Computed values

dolerophanite (Cu2O5S)
functional: r2SCAN
formation energy from the elements: -1.09 eV atom⁻¹
measured: formation enthalpy = -223.8 kcal/mol (single crystal, 298 K)

CuLaOTe in P4/nmm, no. 129
functional: r2SCAN0
calculated band gap Eg: 3.19 eV
measured: band gap = 2.31 eV (298 K, bulk sample)

Au2Ti in I4/mmm, no. 139
functional: BLYP
mean atomic volume: 18.3 Å³/atom
measured: volume = 16.74 Å³/atom (diffraction)

monoclinic VLaO4
functional: HSE06+D3
remark: without LO-TO splitting
highest Γ-point phonon frequency: 933 cm⁻¹
measured: highest zone-centre phonon = 882 cm⁻¹ (single crystal, polarized Raman)

W2ZrO8 in P213, no. 198
functional: B3LYP
elastic modulus C33: 150 GPa
elastic modulus C44: 29.8 GPa
elastic modulus C66: 29.8 GPa
measured: C44 = 26.2 GPa (alpha, cubic, single crystal, 300 K, pulse-echo ultrasound)

alpha-KHF2 in I4/mcm
functional: revPBE
calculated smallest direct band-gap energy Eg,dir: 6.88 eV

MnHoO3 in P63cm, no. 185
functional: BLYP
mean atomic volume: 12.8 Å³/atom
measured: volume = 12.43 Å³/atom (diffraction)

corundum-type V2O3 in R-3c
functional: r2SCAN+D3
formation energy from the elements: -2.66 eV atom⁻¹
measured: formation enthalpy = -1239 kJ/mol (298 K)

orthorhombic BeSiN2 in Pna21, no. 33
functional: PBEsol
lattice parameter a: 4.973 Å
unit-cell parameter b: 5.741 Å
lattice constant c: 4.673 Å
measured: a = 4.977, b = 5.747, c = 4.674 Å (diffraction, on the paper's own axes)

γ-AlTi
functional: B3LYP
lattice parameter a: 2.827 Å
lattice constant c: 4.139 Å
measured: AlTi (tetragonal P4/mmm): a = 2.826, c = 4.074 Å (phase in multiphase Dy-doped Ti-Al alloy, XRD Rietveld refinement)

Ni3Si in Pm-3m, no. 221
functional: LDA
lattice parameter a: 3.428 Å
measured: a = 3.5 Å (L1_2)

layered perovskite TiSr2O4
functional: PBEsol
ω_max(Γ) with LO-TO splitting: 724 cm⁻¹

ZnGd2BaO5 in Pnma, no. 62
functional: LDA
high-frequency dielectric constant: 4.95

EuF2 in Fm-3m
functional: HSE06
incompressibility: 70 GPa
measured: bulk modulus = 64.4 GPa (fluorite, single crystal, 300 K, adiabatic, from single-crystal constants, ultrasonic pulse)

chalcopyrite InCuS2 in I-42d, no. 122
functional: PBEsol
lattice parameter a: 5.483 Å
lattice constant c: 11.046 Å
measured: a = 5.528, c = 11.08 Å (chalcopyrite, 298 K)

WB4 in P63/mmc, no. 194
functional: r2SCAN+D4
lattice parameter a: 2.942 Å
lattice constant c: 10.936 Å